Within r²SCAN, Fe2Pt5Zn [I4/mmm, #139] is found to have a calculated bandgap of 0.00 eV. Within HSE, LaAuSb [P63/mmc] (remark: doubtful: it includes the strain energy of another functional's geometry) is found to have a formation energy of -1.13 eV atom⁻¹. Within rev-vdW-DF2, GeF4 [I-43m, #217] (at 1 GPa) (remark: doubtful: two programs disagree under rev-vdW-DF2) is found to have a mean atomic volume of 14.7 Å³/atom. Experiment gives GeF4 (I-43m) at ambient pressure a volume of 16.50 Å³/atom (diffraction). RuCoCu2Al6 [P3m1, #156] was studied in HSE, where its N(E) within ~0.2 eV of E_F equals 0.266 states/eV per atom, its polycrystalline shear modulus in the Voigt-Reuss-Hill approximation equals 80.21 GPa, its Young's modulus (Voigt–Reuss–Hill average) equals 200.1 GPa, its C11 equals 232.0 GPa, its C12 equals 86.85 GPa and its C13 equals 66.90 GPa. MnGe4S5 [I4, #79] (spins antiparallel between neighbouring (110) planes) was studied in HSE, where its net spin moment equals 0.00 Bohr magnetons per atom. Within r²SCAN, Co5Pd2Ni5 [C2/m, #12] (-1% isotropic strain within the (010) plane) is found to have a N(E) within ~0.4 eV of E_F of 0.862 states/eV per atom, a degree of spin polarisation around E_F of -68.94 %, a largest on-site spin moment of 2.025 Bohr magnetons, a strain energy per atom of 2.116 meV per atom and an average in-plane stress (tensile positive) of -2.958 GPa. Within GGA-PBEsol, ZrPdGe2 [P4/nmm, #129] is found to have an optical reflectivity at a wavelength of 589 nm of 62.69 %, a refractive index at 589 nm of 2.965, a 589 nm extinction coefficient of 4.008, a refractive index at 193 nm of 1.536 and a 193 nm extinction coefficient of 2.184. MgGeF6 [P-31c, #163] was studied in PET-MAD-S 1.6 (machine-learned potential), where its formation energy equals -3.14 eV atom⁻¹.